Calculated properties

Q: What does vdW-DF3-opt2 give for tetragonal RbSn₂Br₅ (rubidium tin bromide) in I4/mcm, #140?
A: The formation energy is -1.09 eV/atom.

Q: What does AM05 give for chalcopyrite ZnSiP₂ in I4̄2d, #122?
A: The lattice constant a is 5.359 Å and the lattice constant c is 10.453 Å.
Experiment gives it a = 5.4, c = 10.44 Å.

Task: estimate the DFT-r2SCAN result for monoclinic Rb₂Zn₃(SeO₃)₄ in P2₁/c, #14.
Answer: lattice constant a 14.110 Å, lattice constant b 7.082 Å, lattice constant c 14.855 Å and cell angle β 94.82 degrees

Q: What does r2SCAN+rVV10 give for kagome CsTi₃Bi₅?
A: The isotropic shear modulus is 17.6 GPa, the isotropic Young's modulus is 44.5 GPa, the isotropic Poisson's ratio is 0.267, the elastic constant C11 is 89.5 GPa, the elastic constant C12 is 38.8 GPa and the elastic constant C13 is 15.4 GPa.

Task: estimate the AM05 result for spinel-type K₂Cd(CN)₄.
Answer: isotropic shear modulus 3.64 GPa, isotropic Young's modulus 10.0 GPa, isotropic Poisson's ratio 0.377, elastic constant C11 19.5 GPa, elastic constant C12 10.7 GPa and elastic constant C13 10.7 GPa

Task: estimate the HISS result for chalcostibite CuSbS₂ (structure from r2SCAN with the rVV10 vdW correction).
Answer: computed least direct gap 2.02 eV
When it is measured, the smallest direct gap is 1.41 eV (orthorhombic chalcostibite, powder, UV-VIS-NIR diffuse reflectance).

Task: estimate the DFT-HSE06 result for HfB2O5 in P21/c.
Answer: lattice constant a 4.386 Å, lattice constant b 6.895 Å, lattice constant c 8.960 Å and cell angle β 90.65 degrees
When it is measured, a = 4.384, b = 6.905, c = 8.973 Å (X-ray diffraction, on the paper's own axes).

Task: estimate the DFT-HSE06 result for C15 ScAl₂.
Answer: lattice constant a 7.568 Å
In experiments on ScAl2 (Fd-3m), a = 7.579 Å (MgCu2 type).

Task: estimate the DFT-HSE06 result for orthorhombic InVO₄ (indium vanadium oxide) in Cmcm, #63.
Answer: bulk modulus 90 GPa
In experiments on it, the bulk modulus is 69 GPa (CrVO4-type).

Task: estimate the G0W0@HSE06 result for cadmoselite (CdSe) (structure from r2SCAN with the rVV10 vdW correction).
Answer: computed least direct gap 2.05 eV
In the lab, it shows a band gap of 1.74 eV (α, 298 K).

Task: estimate the diffusion Monte Carlo result for witherite (BaCO₃) (using the r²SCAN-relaxed structure).
Answer: cohesive energy 5.97 eV per atom

Q: What does r2SCAN with independent particles and HSE06's gap, where absorption reaches 1 per μm give for bixbyite In₂O₃ in Ia3̄, #206 (using the r²SCAN-relaxed structure)?
A: The computed optical gap is 3.35 eV.
Measurements on In2O3 (Ia-3) find a band gap of 2.8 eV (cubic).

Task: estimate the DFT-PBE result for Co2B in I4/mcm.
Answer: magnetic moment 0.69 μB/atom
Measurements on it find a saturation moment per atom of 0.507 μB (printed per 3d atom).

Q: What does DFT-PBE give for monoclinic B₄C in Cm, #8?
A: The volume is 7.3 Å³/atom.

Q: What does rev-vdW-DF2 give for orthorhombic TiOBr in Pmmn, #59?
A: The lattice constant a is 3.363 Å, the lattice constant b is 4.020 Å and the lattice constant c is 7.965 Å.
As measured, it has a = 3.487, b = 3.787, c = 8.529 Å (diffraction, on the paper's own axes).

Q: What does vdW-DF-cx give for Nb₂AlC MAX phase?
A: The formation energy is -0.59 eV/atom.

Task: estimate the PBE+D3 result for celestine (SrSO₄) (remark: of the electrons alone, at long wavelengths).
Answer: refractive index 1.68 and birefringence 0.0118
Experiment gives SrSO4 (Pnma) a refractive index of 1.622 (celestine) and a size of the birefringence of 0.009 (celestite, single crystal, at 589 nm).

Q: What does vdW-DF3-opt2 give for RhSi in P21/c?
A: The lattice constant a is 4.594 Å, the lattice constant b is 4.582 Å, the lattice constant c is 5.591 Å and the cell angle β is 115.32 degrees.
In experiments on it, a = 4.589, b = 4.573, c = 5.524 Å (powder, on the paper's own axes).

Task: estimate the BEEF-vdW result for L12 Cu3Au in Pm-3m.
Answer: longitudinal speed of sound 3.90 km/s, transverse speed of sound 1.85 km/s and Debye temperature 254 K
As measured, it has a Debye temperature of 285 K (calorimetric, low-temperature limit).

Q: What does RPBE give for Dy2S3 in Pnma?
A: The lattice constant a is 7.418 Å, the lattice constant b is 3.919 Å and the lattice constant c is 15.349 Å.
Experiment gives Dy2S3 (Pnma) a = 7.282, b = 3.878, c = 15.14 Å (295 K, powder X-ray diffraction, on the paper's own axes).

Task: estimate the vdW-DF2 result for stibnite-type Bi₂S₃ (remark: from a calculation that gave no moduli).
Answer: elastic constant C11 24.0 GPa, elastic constant C12 14.6 GPa, elastic constant C13 14.7 GPa, elastic constant C33 46.2 GPa, elastic constant C44 22.0 GPa and elastic constant C66 -3.4 GPa

Q: What does AM05 give for tetragonal NdAlGe (neodymium aluminum germanide) in I4₁md, #109?
A: The volume is 21.6 Å³/atom.

Q: What does DFT-PBE give for V2GeC in P63/mmc?
A: The volume is 11.9 Å³/atom.

Task: estimate the optB86b-vdW result for monoclinic Mg₇Si₄O₁₄(OH)₂ in C2, #5.
Answer: formation energy -2.76 eV/atom